DFT results

- Ta2CoP (P2_1/m): r²SCAN volume 14.2 Å3/atom
- MnIr3Al2 (P4/mmm): r²SCAN volume 13.7 Å3/atom
- LaEu2SnN (P4/mmm): r2SCAN+rVV10 volume 25.6 Å3/atom
- Hg3Se2S (Cmc21): r2SCAN+rVV10 volume 27.8 Å3/atom
- ScCrZn4 (F-43m): r²SCAN volume 15.3 Å3/atom
- TaNi14Al (P4/mmm): r²SCAN volume 11.0 Å3/atom
- C12H24MnN10O8 (P-1): r2SCAN+rVV10 volume 9.1 Å3/atom
- La2MnIr2 (Immm): r²SCAN volume 22.2 Å3/atom
- Hf2TaBi (P4/mmm): r²SCAN volume 21.4 Å3/atom
- CaSnO3 (calcium stannate) (Imma): r²SCAN volume 12.5 Å3/atom; vs lab value: CaSnO3 (Pm-3m): volume 10.97 Å³/atom (diffraction)
- Sc2Ti4N3S3 (C2/c): r²SCAN volume 12.8 Å3/atom
- Ta3Nb4Mo4 (C2/m): r²SCAN volume 17.0 Å3/atom
- LaAcH6 (R-3m): r²SCAN volume 11.6 Å3/atom
- Mg2AgIn8 (P4/mmm): r²SCAN volume 24.4 Å3/atom
- Ti4VMn5 (P4/mmm): r²SCAN volume 13.7 Å3/atom
- Tm2OS2 (P2_1/c): r²SCAN volume 18.3 Å3/atom